How well do first-principles methods describe Rb2O2 (Immm)?

### Density
| source | value | notes |
|---|---|---|
| r2SCAN+rVV10 | 3.92 g/cm³ | calculated |
| DFT (PBEsol) | 3.885 g/cm³ | calculated |
| r2SCAN meta-GGA | 3.81 g/cm³ | calculated |
| HSE06 hybrid DFT | 3.75 g/cm³ | calculated |
| DFT (PBE) | 3.624 g/cm³ | calculated |
| expt. | 3.8 g/cm³ | orthorhombic, 298 K |
| expt. | 3.65 g/cm³ | 273 K |
| expt. | 3.6 g/cm³ | - |

### Formation energy
| source | value | notes |
|---|---|---|
| SevenNet-l3i5 (machine-learned potential) | -1.011 eV/atom | calculated |
| r2SCAN meta-GGA | -1.125 eV/atom | calculated |
| HSE06 hybrid DFT | -0.963 eV/atom | calculated |
| MACE-MPA-0+D3(BJ) (machine-learned potential) | -1.236 eV/atom | calculated |
| r2SCAN+rVV10 | -1.185 eV/atom | calculated |
| MACE-MPA-0 (machine-learned potential) | -1.13 eV/atom | calculated |
| DFT (PBEsol) | -1.091 eV/atom | calculated |
| DFT (PBE) | -0.996 eV/atom | calculated |
| expt. | -472 kJ/mol, or -1.223 eV/atom | formation enthalpy, 298 K |
| expt. | -472 kJ/mol, or -1.22 eV/atom | formation enthalpy, 298 K |
| expt. | -118.1 kcal/mol, or -1.28 eV/atom | formation enthalpy |

### Highest zone-center phonon (calculated without LO-TO splitting)
| source | value | notes |
|---|---|---|
| PET-OMAD-S (machine-learned potential) | 830.7 cm⁻¹ | calculated |
| SevenNet-l3i5 (machine-learned potential) | 740.4 cm⁻¹ | calculated |
| DFT (PBEsol) | 841.6 cm⁻¹ | calculated |
| r2SCAN meta-GGA | 828 cm⁻¹ | calculated |
| DFT (PBE) | 789.8 cm⁻¹ | calculated |
| DFT-LDA | 856.5 cm⁻¹ | calculated |
| expt. | 782 cm⁻¹ | powder, Raman |